First-principles data

Q: What does PET-MAD-S 1.6 (machine-learned potential) give for ordered Ga0.5Al0.5N (space group R3m, rhombohedral) (+3% equibiaxial strain in (0001))?
A: The volume is 11.5 Å^3/atom.

Task: estimate the LDA result for ordered AgBiSe1.5S0.5 (space group Imm2, orthorhombic).
Answer: volume 22.7 Å^3/atom

Q: What does PET-OMAD-S (machine-learned potential) give for Ge6SSe3Te2 (space group Pm, monoclinic)?
A: The volume is 22.9 Å^3/atom.

Task: estimate the SevenNet-l3i5 (machine-learned potential) result for TlKNa2F6 (space group Fm-3m, cubic).
Answer: volume 20.1 Å^3/atom

Task: estimate the LDA result for ZrSi2O6 (space group C222, orthorhombic).
Answer: volume 16.9 Å^3/atom

Task: estimate the PBE result for ScAlN2 (space group P3m1).
Answer: volume 12.5 Å^3/atom

Q: What does CHGNet 0.3.0 (machine-learned potential) give for Pt6ZrSi6 (space group P6/mmm, hexagonal) (under 10 GPa pressure)?
A: The volume is 15.0 Å^3/atom.

Task: estimate the LDA result for ordered SrZr0.5Ti0.5O3 (space group P4mm, tetragonal).
Answer: volume 12.7 Å^3/atom

Q: What does LDA give for NaCl-type TlI?
A: The volume is 39.2 Å^3/atom.
In experiments on TlI (Pm-3m), the volume is 36.99 Å³/atom (diffraction).

Q: What does PBE give for ordered Al0.5In0.5GaO3 (space group P-3m1, trigonal)?
A: The volume is 11.2 Å^3/atom.

Task: estimate the LDA result for TiRuLa2O6 (space group Fm-3m, cubic).
Answer: volume 11.7 Å^3/atom

Q: What does rev-vdW-DF2 give for FePS3 (space group C2/m, monoclinic) (remark: not the ground state)?
A: The volume is 18.8 Å^3/atom.
Experiment gives it a volume of 19.73 Å³/atom (diffraction).